rigid-ion Morse (force field) gives AlCuO6Ti2 [R3] a volume of 9.5 Å³/atom.
r2SCAN predicts that AsBrCdHg [R3m] (uniaxial [0001] strain of -1.2%) has a volume of 31.5 Å³/atom.
PET-OMat-S (machine-learned potential) predicts that Sr2FeVO6 [P4/mmm] has a volume of 12.1 Å³/atom.
PBE predicts that CdO8W2Zn [P2] (uniaxial [100] strain of +1.6%) has a volume of 12.4 Å³/atom.
PBEsol gives ordered InAs0.5P0.5 [P-4m2] a volume of 21.0 Å³/atom.
PBEsol predicts that HfNbTi2Si4 [Pmmm] (at 2.5 GPa) has a volume of 14.9 Å³/atom.
LDA predicts that Ag3Al2Ni3 [Pmm2] (-1% isotropic strain within the (001) plane) has a volume of 13.1 Å³/atom.
PBE predicts that CuGaS2 [P3m1] (-3% isotropic strain within the (0001) plane) has a volume of 18.9 Å³/atom. Measurements on unstrained CuGaS2 (I-42d) find a volume of 18.72 Å³/atom (diffraction).
LDA predicts that MgCdTe2 [R-3m] has a volume of 26.4 Å³/atom.
PBE+D3(BJ) predicts that Mo3NbS8 [Pmm2] (uniaxial [001] strain of +3%) has a volume of 17.9 Å³/atom.
PET-OMat-S (machine-learned potential) gives NbO4V [Cmmm] (+0.8% isotropic strain within the (001) plane) a volume of 11.7 Å³/atom.
PBE predicts that MnFe3 [P-6m2] has a volume of 10.3 Å³/atom.
PBE+D3(BJ) gives ScSbSeTe2 [Cm] a volume of 26.6 Å³/atom.
PBEsol gives AlIn2N4Sc [Pm] a volume of 13.8 Å³/atom.
PBEsol gives CdHfO3 [Cm] a volume of 12.3 Å³/atom.
PBE gives Co3FeNi3Pt [P4mm] (-0.5% isotropic strain within the (001) plane) a volume of 11.6 Å³/atom.
PET-OMAD-S (machine-learned potential) gives GeSb [Fm-3m] (+2% isotropic strain within the (001) plane) a volume of 24.2 Å³/atom.
PBEsol gives cubic SrTiO3 [Pm-3m] a volume of 11.8 Å³/atom. In the lab, SrTiO3 (Pm-3m) shows a volume of 11.91 Å³/atom (diffraction).
SevenNet-l3i5 (machine-learned potential) predicts that PdNiGe [P4/nmm] has a volume of 13.9 Å³/atom.
PBE gives ordered InP0.5Sb0.5 [P-4m2] (P-4m2 chemical order, 67% hetero-pairs) a volume of 31.2 Å³/atom.
PET-MAD-S 1.6 (machine-learned potential) gives Mg3F2Br4 [I4/mmm] (+1.2% biaxial strain in the (001) plane) a volume of 25.9 Å³/atom.
PET-OMAD-S (machine-learned potential) gives Ga2NP [Cm] (uniaxial [001] strain of +1.5%) a volume of 15.5 Å³/atom.
PBEsol predicts that Pt4GeSi3 [Pmc21] has a volume of 15.2 Å³/atom.
PET-OMat-S (machine-learned potential) gives GeMgN2 [R3m] (under 12 GPa) a volume of 11.4 Å³/atom.
PET-OMat-S (machine-learned potential) gives Ge3O9SnZr2 [Cmmm] (under 12 GPa) a volume of 12.9 Å³/atom.
SevenNet-l3i5 (machine-learned potential) predicts that AlSnTi4W2 [R-3m] has a volume of 16.7 Å³/atom.
MACE-MPA-0 (machine-learned potential) gives CdO3Sn [Cm] a volume of 13.2 Å³/atom.
PBE gives Ge3PdPt3Si [Pm] a volume of 16.6 Å³/atom.
PBE predicts that Ag3Cu3Sn2 [Pm] has a volume of 17.1 Å³/atom.
r2SCAN gives Ta5NbSb2 [P-4m2] (-1% biaxial strain in the (001) plane) a volume of 18.1 Å³/atom.
r2SCAN gives C2K2Pd [P-3m1] a volume of 23.9 Å³/atom.
MACE-MPA-0 (machine-learned potential) gives O8Si3Ti [Cmmm] a volume of 8.6 Å³/atom.